Computed values

We ran CHGNet 0.3.0 (machine-learned potential) on niobium pentoxide (space group No. 59) (uniaxially strained by +1% along [001]) and found that its mean atomic volume is 14.7 A^3/atom. When unstrained Nb2O5 (C2/c) is measured, the volume is 11.91 Å³/atom (diffraction). We ran rigid-ion Morse (force field) on TiSr2Si2O8 (space group No. 100) and found that its mean atomic volume is 13.8 A^3/atom. As measured, it has a volume of 13.38 Å³/atom (293 K, diffraction). When FePb2N2 (space group No. 139) is calculated with rev-vdW-DF2, the net magnetic moment μ is 0.67 μB/atom. When Sn2ZrBa3O9 (space group No. 164) is calculated with MACE-MPA-0 (machine-learned potential), the elastic stiffness coefficient c44 is 84.00 GPa. When ditungsten carbide (space group No. 60) is calculated with DFT-PBEsol, the crystal density is 17.09 g cm⁻³, the average distance from each atom to its closest neighbor is 2.096 Å, the length of lattice vector a is 4.710 Å, the b is 6.047 Å, the lattice constant c is 5.183 Å and the average W-site bond length (3 nearest neighbors) is 2.104 Å. Measurements on W2C (Pbcn) find a = 4.719, b = 6.017, c = 5.181 Å (single crystal, single-crystal X-ray diffraction, on the paper's own axes). Measurements on W2C (hexagonal (L'3), P63/mmc) find a density of 17.34 g/cm³ (X-ray density). When Ba3P2As4I4 (space group No. 156) is calculated with AM05 (remark: doubtful: it relaxed to a cell whose proportions differ from the given one's by over 8%), the mean atomic volume is 35.1 A^3/atom. We ran GW (G0W0@PBE) on WMoTe4 (space group P-6m2) (at 4 GPa) and found that its calculated minimum direct band gap is 1.109 eV. We ran DFT-PBEsol on AuCs2AsBr6 (space group No. 225) (cell parameters taken from Cs2AuAsCl6) and found that its mean density of states in a window of roughly ±0.2 eV centred on EF is 0.115 states/eV per atom. When a 2D sheet of boron nitride (-2.4% uniaxial strain along the shortest lattice vector) is calculated with DFT-PBE, the VBM depth below vacuum is 5.78 eV. When MgZnO2 (space group P4/mmm) (-1.5% biaxial strain in the (100) plane) is calculated with GW (G0W0@PBE), the calculated minimum direct band gap is 4.305 eV. Measurements on MgZnO2 (alloy, P63mc) find a band gap of 4.5 eV (film). We ran mBJ on scandium aluminate (space group No. 146) (R3 ordering, 50% unlike pairs) and found that its calculated VBM–CBM gap is 5.57 eV. We ran DFT (r2SCAN) on AuBS2 (space group P3m1) and found that its directional harmonic mean hole mass ⟨1/mh*⟩⁻¹ is 0.735 m0.